α-germanium
functional: GFN1-xTB (tight binding)
remark: without LO-TO splitting
highest optical phonon frequency at Γ: 228 cm^-1
experimental value: highest zone-centre phonon 300.5 cm⁻¹ (diamond cubic, 300 K, micro-Raman spectroscopy)

tantalum(V) oxide in Pbam, +2.25% shear, axes [010] and [100]
functional: HSE06@PBE
calculated E_g: 4.8 eV
experimental value: unstrained Ta2O5 (phase not stated): band gap 4.0 eV

beta-lithium gallium oxide
functional: DFT-PBEsol
m_e*: 0.40 m0

CuPt-ordered GaAlAs2 in R3m, +1.5% uniaxial strain along [0001]
functional: DFT-PBE
m_e*: 0.05 m0

CuPt-ordered In2AsSb in R3m
functional: DFT-PBEsol
lowest zone-center optical phonon frequency (negative if imaginary): 35.39 cm^-1

ordered Sn1.5Ge0.5C in P3m1, under biaxial strain of -2.4% in the (0001) plane
functional: PET-MAD-S 1.6 (machine-learned potential)
strain-induced change in total energy: 12.73 meV/atom
average in-plane normal stress (+ tensile, − compressive): -4.387 GPa

ordered PbS0.125Se0.875 in Amm2
functional: rev-vdW-DF2
hole effective mass (harmonic mean over directions): 0.114 m0

rock-salt HgTe in Fm-3m
functional: DFT-PBEsol
density of states N(E) averaged over approximately E_F ± 0.2 eV: 0.569 states/eV per atom
mean Fermi velocity ⟨v_F⟩: 8.646 10⁵ m/s
G_VRH: 19.73 GPa
Hill Young's modulus E_H: 53.30 GPa
relative energy vs. the wurtzite polymorph: 74.82 meV/atom
Poisson's ratio (Voigt–Reuss–Hill average): 0.351
experimental value: HgTe (F-43m): shear modulus 14.7 GPa, Young's modulus 39.4 GPa (290 K, Hill average from single-crystal stiffnesses), Poisson's ratio 0.35 (290 K, Hill average from single-crystal stiffnesses)